Computed values

formula & symmetry & case & experiment & method & remark & result \\
\hline
Ni2Cu3 & No. 12 & (001) biaxial strain, ε = -1.5% & - & DFT (LDA) & - & computed energy band gap 0.00 eV \\
MgCd2ZnS4 & No. 156 & P3m1 atomic arrangement with 10% mixed pairs & - & DFT-PBEsol & - & density 4.047 g/cm3; average nearest-neighbor distance ⟨d_NN⟩ 2.425 Å; unit cell dimension a 3.997 Å; c-axis length 26.26 Å \\
Hf2ZrTiS8 & P-42m & at 7.5 GPa & - & DFT (LDA) & - & volumetric change -5.678 % \\
antiperovskite Fe3GaN & Pm-3m & spins ferromagnetic & Fe3GaN (Pm-3m): a = 3.797 Å (powder, X-ray diffraction) & DFT-PBE & - & unit cell dimension a 3.796 Å; density 7.626 g/cm3; average nearest-neighbor distance ⟨d_NN⟩ 2.055 Å \\
Zn4Se3Te & No. 8 & under uniaxial strain of +1% in the [010] direction & - & PET-OMAD-S (machine-learned potential) & - & cell volume per atom 23.8 A^3/atom \\
TaNbN2 & No. 12 & - & - & DFT-PBEsol & - & unit cell dimension a 12.19 Å; cell parameter along the b axis 2.950 Å; c-axis length 5.114 Å; density 12.02 g/cm3; average nearest-neighbor distance ⟨d_NN⟩ 2.186 Å; angle between the a and c axes of the conventional cell 114.8 deg \\
NaLiO & No. 194 & - & - & SCAN & - & cell volume per atom 10.2 A^3/atom \\
PdSi & No. 198 & - & - & DFT-PBE & - & DOS near E_F (about ±0.2 eV) 0.321 states/eV per atom \\
Zr4S3Se5 & No. 156 & - & - & PBE+D3(BJ) & doubtful & DOS near E_F (about ±0.4 eV) 0.268 states/eV per atom \\
K2NaCl3 & No. 164 & (0001) biaxial strain, ε = -2.4% & - & SevenNet-l3i5 (machine-learned potential) & - & cell volume per atom 28.2 A^3/atom \\
Ta2O5 & No. 65 & - & - & DFT-r2SCAN & doubtful: it includes the strain energy of another functional's geometry & total energy with respect to the I4/mmm structure -162.8 meV per atom \\
BaSrTi2O6 & Fm-3m & +3% biaxial strain in the (111) plane & - & rigid-ion Morse (force field) & - & strain energy E_s 24.52 meV per atom; mean in-plane stress (negative in compression) 9.958 GPa \\